TaWCN in P3m1, #156
functional: revTPSS
D(E) averaged from about 0.2 eV below to about 0.2 eV above E_F: 0.383 states/eV per atom

YPt7 in Fm-3m
functional: PET-OMAD-S (machine-learned potential)
longitudinal sound velocity v_l (polycrystalline): 3.989 km/s
transverse elastic wave velocity in the polycrystal: 1.908 km/s
Debye characteristic temperature from elastic data: 254.5 K

CuCrO2 in P6_3/mmc, #194, parallel spin alignment
functional: HLE17
largest local spin magnetic moment μ_spin: 3.040 μ_B
measured: CuCrO2 (R-3m): ordered moment 2.8 μB (single crystal, for Cr, 5 K, neutron diffraction)

In3Al3As5Sb in P3m1, #156
functional: PET-MAD-S 1.6 (machine-learned potential)
C44: 27.07 GPa
Voigt-Reuss-Hill Poisson ratio ν_VRH: 0.286
estimated Vickers hardness (empirical correlation): 4.467 GPa
longitudinal sound velocity v_l (polycrystalline): 4.534 km/s
transverse elastic wave velocity in the polycrystal: 2.481 km/s
Debye characteristic temperature from elastic data: 276.1 K

Ti2SiMoC4 in P3m1, #156
functional: r²SCAN+SOC
D(E) averaged from about 0.2 eV below to about 0.2 eV above E_F: 0.265 states/eV per atom

wurtzite ZnSe in P63mc, -1.5% uniaxial strain along [1-100]
functional: r²SCAN
cell volume per atom: 23 Å³ per atom
measured: unstrained ZnSe (P63mc): volume 22.39 Å³/atom (diffraction)

Nb2SnReSe8 in Cm, +1.5% uniaxial strain along [010]
functional: r²SCAN+rVV10
cell volume per atom: 23 Å³ per atom

Zr4GaSi in I422, #97, pressure: 6 GPa
functional: r²SCAN
dilatation ΔV/V: -4.501 %

NiCu4Al2 in R-3m, #166, uniaxially strained by +1.6% along [11-20]
functional: r²SCAN
c-axis length: 42.10 Å
mass density: 7.099 g/cm3
mean NN distance: 2.497 Å
shortest center-to-vertex distance in the Al coordination polyhedron: 2.469 Å
maximum first-shell bond length around aluminum: 2.691 Å
strain averaged over the two transverse directions: -0.572 %

Cs2MnF2Cl4 in I4/mmm, #139
functional: GAM
remark: doubtful: it includes the strain energy of another functional's geometry
E_form: -1.8 eV per atom

M'-type LuTaO4, +1% biaxial strain parallel to (100)
functional: mBJ
electron effective mass: 2.70 m_e

PtAg in Pmmn, #59
functional: PET-OMAD-S (machine-learned potential)
E_form: 0.0 eV per atom

AgNCO in R3m, #160
functional: DD-RSH-CAM
calculated minimum vertical band gap: 5.268 eV

YAgTe2 in C2/m, #12
functional: r²SCAN
mass density: 6.021 g/cm3
mean NN distance: 2.881 Å
lattice parameter a: 16.44 Å
b lattice parameter: 4.450 Å
c-axis length: 7.660 Å
lattice parameter β (conventional cell): 117.2 degrees
measured: YAgTe2 (trigonal, CuScS2 type, P3m1): density 6.6 g/cm³ (X-ray)

Pb5SO8 in P2_1/c, #14, +2% biaxial strain parallel to (001)
functional: PBEsol
cell volume per atom: 18 Å³ per atom
measured: unstrained Pb5SO8 (P21/c): volume 17.52 Å³/atom (diffraction)

Co4Cu3Al in Cm, #8
functional: EAM (force field)
VRH shear modulus G: 43.22 GPa
VRH-averaged elastic modulus E: 114.7 GPa
Voigt-Reuss-Hill Poisson ratio ν_VRH: 0.326
longitudinal sound velocity v_l (polycrystalline): 4.620 km/s
transverse elastic wave velocity in the polycrystal: 2.346 km/s
Debye characteristic temperature from elastic data: 342.1 K